Computed values

MoSSe (P-6m2), +0.8% biaxial strain in the (0001) plane
functional: PBE+D3(BJ)
energy relative to the unstrained structure: 1.651 meV atom⁻¹
avg. in-plane stress (+ = tension): 1.953 GPa

aluminum selenide (P-3m1, #164)
functional: PBE+D3(BJ)
lattice parameter along the a axis: 3.652 Å
c-axis length: 9.241 Å
mass per unit volume: 4.524 g cm⁻³
average nearest-neighbour interatomic distance: 2.505 Å
expt.: Al2Se3 (defect wurtzite, P63mc): density 3.91 g/cm³

LaAl3O6 (R3), on the lattice of InAl3O6
functional: DFT-PBE
K0: 232 GPa

4H-zinc sulfide, P63mc starting geometry (form 2)
functional: DFT-r2SCAN
relative energy E_rel vs. the P63mc (form 1) polymorph: 0.59 meV atom⁻¹

rock-salt calcium sulfide (Fm-3m, #225), pressurized to 1 GPa
functional: DFT-r2SCAN
lattice parameter along the a axis: 5.674 Å
mass per unit volume: 2.623 g cm⁻³
average nearest-neighbour interatomic distance: 2.837 Å
smallest first-neighbour distance of sulfur: 2.837 Å
longest S bond length in the first coordination shell: 2.837 Å
relative change in volume ΔV/V0: -1.560 %
expt.: CaS (Fm-3m) at ambient pressure: a = 5.695 Å (powder, 298 K); CaS (oldhamite, cubic, Fm-3m) at ambient pressure: density 2.59 g/cm³

Ru6Rh7Co (P3m1, #156), under biaxial strain of -2% in the (0001) plane
functional: DFT-PBE
mean atomic volume: 13.4 Å3/atom

CaMg14Nb (P-6m2, #187), under biaxial strain of +0.8% in the (0001) plane
functional: WC
electronic density of states near the Fermi level (within about 0.4 eV): 0.606 states/eV per atom

AlGa3O6 (Cm, #8)
functional: DFT-PBEsol
⟨d⟩ from the Al site to its 6 NNs: 1.941 Å

rock-salt scandium nitride (Fm-3m, #225)
functional: HSEsol
computed minimum direct band gap: 1.948 eV
expt.: smallest direct gap 2.1 eV (rock-salt)

GaAl2PAs2 (I-4m2), at 2 GPa
functional: DFT-r2SCAN
mean atomic volume: 21.5 Å3/atom

HfMn5O6 (P-6)
functional: PET-OMat-S (machine-learned potential)
remark: not the ground state
lowest ω_opt(Γ) (< 0 if imaginary): 85.67 1/cm

YCd4PO4 (P4/mmm, #123), under biaxial strain of +2.4% in the (001) plane
functional: DFT (LDA)
remark: doubtful: the k-mesh, or the interpolation on it, may be too coarse
N(EF): 0.014 states/eV per atom

HfTiZr2O8 (P-1, #2), under biaxial strain of -1.5% in the (001) plane
functional: DFT-PBEsol
energy relative to the unstrained structure: 6.295 meV atom⁻¹
avg. in-plane stress (+ = tension): -5.388 GPa

TlBiS2 (R-3m)
functional: PW91
computed minimum direct band gap: 0.255 eV
expt.: band gap 0.4 eV

WC (Fm-3m)
functional: DFT-r2SCAN
computed band gap: 0.00 eV
expt.: band gap 0 eV (cubic, a metal, no gap)

InGa2As3 (P63mc, #186)
functional: DFT-PBE
K0: 55 GPa